[TPSS] NiZnIn₂ (P3̄m1): calculated bandgap = 0.0 eV
[TPSS] antiperovskite MnFe₃N, uniaxial strain ε = -1% along [110]: calculated bandgap = 0.0 eV
[vdW-DF] C₅Si₇ (P3m1), under 1.5 GPa: calculated bandgap = 0.0 eV
[HSE06] calcium magnesium silicide (Pnma), -0.75% equibiaxial strain in (001) (remark: doubtful: the step to a band edge, which was taken from another method's bands, may not hold here): calculated bandgap = 0.2 eV; vs lab value: unstrained CaMgSi (Pnma): band gap = 0.26 eV (photoemission)
[PBEsol] chromium trichloride, sheet: calculated bandgap = 1.7 eV
[HSE06@PBE] Li4SrSe2I2 (P4/mmm), +4.5% shear strain between [001] and [100]: calculated bandgap = 3.1 eV
[PBEsol] Ni6GaAl (P4/mmm), -3% biaxial strain in the (001) plane: calculated bandgap = 0.0 eV
[HSE06@PBE] tellurium diiodide (P4₂/mnm): calculated bandgap = 1.4 eV
[PBE] SnGeO2S2 (Cmmm), at 16 GPa: calculated bandgap = 0.0 eV
[GW (G₀W₀@PBE)] YSc₂InN₄ (P4mm), -1.5% equibiaxial strain in (001): calculated bandgap = 1.2 eV
[PBE0] Sc₃InN₄ (P4/mmm), uniaxial strain ε = +2% along [100]: calculated bandgap = 2.0 eV
[HSE06] Na4BaN2 (I41/amd), at 6 GPa: calculated bandgap = 0.2 eV
[PBE] C15 YIr₂ (Fd3̄m), -1% equibiaxial strain in (001): calculated bandgap = 0.0 eV; vs lab value: unstrained YIr2 (Fd-3m): band gap = 0 eV (a metal, no gap)
[PBE+D3(BJ)] zinc blende ZnO: calculated bandgap = 0.7 eV; vs lab value: band gap = 3.27 eV (zinc blende)
[rev-vdW-DF2] Zn3GeO4 (Cm): calculated bandgap = 0.0 eV
[PBE] HfZrO4 (P-4m2), -1.5% uniaxial strain along [001], other dimensions held: calculated bandgap = 4.1 eV
[PBEsol] cubic LAO (Pm3̄m), uniaxial strain ε = +2% along [001]: calculated bandgap = 3.1 eV; vs lab value: unstrained LaAlO3 (perovskite): band gap = 5.6 eV (d-state bandgap)
[RPBE] CsCu4Se3 (P4/mmm): calculated bandgap = 0.0 eV
[PBE] Li2NF (P-6m2), at 5 GPa: calculated bandgap = 0.0 eV
[PBEsol] Al₅Sb₃As₂ (I4̄m2): calculated bandgap = 1.0 eV
[mBJ] titania-II (Pbcn): calculated bandgap = 3.4 eV; vs lab value: TiO2 (Pbcn): band gap = 3.18 eV (powder, nanostructure, valence-loss EELS and UV-VIS diffuse reflectance)
[PBE] HfTiNbN₃ (I4mm), uniaxial strain ε = +1% along [110]: calculated bandgap = 0.0 eV
[PBEsol] CsCl-type SiRu, cell parameters taken from AlRu: calculated bandgap = 0.0 eV; vs lab value: unstrained SiRu (P213): band gap = 0.31 eV (activated resistivity)
[HSE06] La₂YScO₆ (Amm2), under 10 GPa: calculated bandgap = 4.9 eV